Simulation summary

| compound | symmetry | case | theory | remark | result | expt. |
|---|---|---|---|---|---|---|
| ordered Sn0.125Si0.375Ge0.5 | P3m1 | - | LDA | - | density of electronic states g(E) within roughly 0.2 eV on either side of the Fermi level 0.100 states/eV per atom | - |
| PtY2Zn | P4/mmm | biaxially strained by -0.5% in the (001) plane | PBE | - | density of electronic states g(E) within roughly 0.2 eV on either side of the Fermi level 0.596 states/eV per atom; ⟨vF⟩ 4.437 10⁵ m/s; elastic strain energy 0.579 meV atom⁻¹; ⟨σ∥⟩ (tension positive) -0.689 GPa | - |
| rock-salt zirconium(III) nitride | Fm-3m | - | WC | - | density of electronic states g(E) within roughly 0.2 eV on either side of the Fermi level 0.327 states/eV per atom; ⟨vF⟩ 10.35 10⁵ m/s | - |
| HfMnPb2Si2 | C2/m | at the lattice parameters of NbMnPb2Si2 | PBE | - | density of electronic states g(E) within roughly 0.2 eV on either side of the Fermi level 0.593 states/eV per atom; spin polarization around the Fermi energy -30.77 %; maximum local spin moment 3.566 Bohr magnetons | - |
| VNbO4 | P-4m2 | at 4 GPa | PBE | - | density of electronic states g(E) within roughly 0.2 eV on either side of the Fermi level 0.285 states/eV per atom; spin polarization around the Fermi energy 82.71 %; maximum local spin moment 1.726 Bohr magnetons | - |
| Co2Mo | Fd-3m | biaxially strained by -2.4% in the (001) plane | rev-vdW-DF2 | - | density of electronic states g(E) within roughly 0.2 eV on either side of the Fermi level 1.708 states/eV per atom; spin polarization around the Fermi energy -11.32 %; maximum local spin moment 0.378 Bohr magnetons | - |
| indium metal | Pm-3m | - | rSCAN | - | density of electronic states g(E) within roughly 0.2 eV on either side of the Fermi level 0.517 states/eV per atom; ⟨vF⟩ 13.83 10⁵ m/s | - |
| ReSe4W | P-6m2 | - | LDA | - | density of electronic states g(E) within roughly 0.2 eV on either side of the Fermi level 0.589 states/eV per atom; maximum local spin moment 0.000 Bohr magnetons | - |
| NbO6Pb2Zr | P4/mmm | - | PBE | - | density of electronic states g(E) within roughly 0.2 eV on either side of the Fermi level 0.396 states/eV per atom | - |
| C2N3Zr5 | R-3m | biaxially strained by -1.2% in the (0001) plane | PBE | - | density of electronic states g(E) within roughly 0.2 eV on either side of the Fermi level 0.250 states/eV per atom | - |
| PbPtCo2O4 | P2/m | - | r2SCAN | - | density of electronic states g(E) within roughly 0.2 eV on either side of the Fermi level 0.202 states/eV per atom | - |
| rock-salt SiC | Fm-3m | +2% biaxial strain in the (001) plane | PBE | - | density of electronic states g(E) within roughly 0.2 eV on either side of the Fermi level 0.160 states/eV per atom; ⟨vF⟩ 5.125 10⁵ m/s; elastic strain energy 7.920 meV atom⁻¹; ⟨σ∥⟩ (tension positive) 7.777 GPa | - |
| Mo2Ta | I4/mmm | - | AM05 | - | density of electronic states g(E) within roughly 0.2 eV on either side of the Fermi level 0.421 states/eV per atom | - |
| AgAlAu | R3m | shear strain of +2.4% between the [0001] and [11-20] directions | PBE | - | density of electronic states g(E) within roughly 0.2 eV on either side of the Fermi level 0.268 states/eV per atom; ⟨vF⟩ 10.53 10⁵ m/s; elastic strain energy 1.052 meV atom⁻¹; tangential stress 0.850 GPa | - |
| NbS6W2 | - | nanosheet | GFN1-xTB (tight binding) | - | density of electronic states g(E) within roughly 0.2 eV on either side of the Fermi level 0.631 states/eV per atom | - |
| lead ferrotantalate | P4/mmm | - | r2SCAN | not the ground state | density of electronic states g(E) within roughly 0.2 eV on either side of the Fermi level 0.097 states/eV per atom; spin polarization around the Fermi energy -55.29 %; maximum local spin moment 4.034 Bohr magnetons | Pb2FeTaO6 (alloy, R3m): ordered moment = 3.08 μB (for Fe, 10 K, neutron powder diffraction) |
| CaIn2Si2 | P4mm | ε = +1.5% along [001], all other strain components zero | PBE+D3(BJ) | - | density of electronic states g(E) within roughly 0.2 eV on either side of the Fermi level 0.168 states/eV per atom; elastic strain energy 1.150 meV atom⁻¹; longitudinal stress in uniaxial tension (+) or compression (−) 0.881 GPa | - |
| rutile-type tungsten(IV) oxide | - | - | PBEsol | - | density of electronic states g(E) within roughly 0.2 eV on either side of the Fermi level 0.293 states/eV per atom | - |
| CMo2N3Nb2 | P2/m | under uniaxial strain of +2% in the [010] direction | PBEsol | - | density of electronic states g(E) within roughly 0.2 eV on either side of the Fermi level 0.268 states/eV per atom; elastic strain energy 6.689 meV atom⁻¹; longitudinal stress in uniaxial tension (+) or compression (−) 10.30 GPa | - |
| fcc copper | - | P = 5 GPa | rSCAN | - | density of electronic states g(E) within roughly 0.2 eV on either side of the Fermi level 0.278 states/eV per atom; ⟨vF⟩ 11.65 10⁵ m/s | - |
| CoRu | P4/nmm | - | PBEsol | - | density of electronic states g(E) within roughly 0.2 eV on either side of the Fermi level 1.323 states/eV per atom; ⟨vF⟩ 3.732 10⁵ m/s; spin polarization around the Fermi energy -12.87 %; maximum local spin moment 1.242 Bohr magnetons; direction-averaged Drude plasma frequency 7.429 eV; intraband plasma energy for polarisation parallel to the basal plane 7.818 eV | - |
| RuSi2 | Fm-3m | - | LDA | - | density of electronic states g(E) within roughly 0.2 eV on either side of the Fermi level 0.728 states/eV per atom; ⟨vF⟩ 5.806 10⁵ m/s | - |
| CoNiRuSi6 | P3m1 | shear strain of +6.75% between the [0001] and [1-100] directions | LDA | - | density of electronic states g(E) within roughly 0.2 eV on either side of the Fermi level 0.365 states/eV per atom | - |
| GeSSe | P-3m1 | - | PBE+D3(BJ) | - | density of electronic states g(E) within roughly 0.2 eV on either side of the Fermi level 0.201 states/eV per atom; VRH shear modulus G 21.00 GPa; polycrystalline Young's modulus (Hill) 53.55 GPa; C11 124.1 GPa; C12 49.39 GPa; C13 15.44 GPa | - |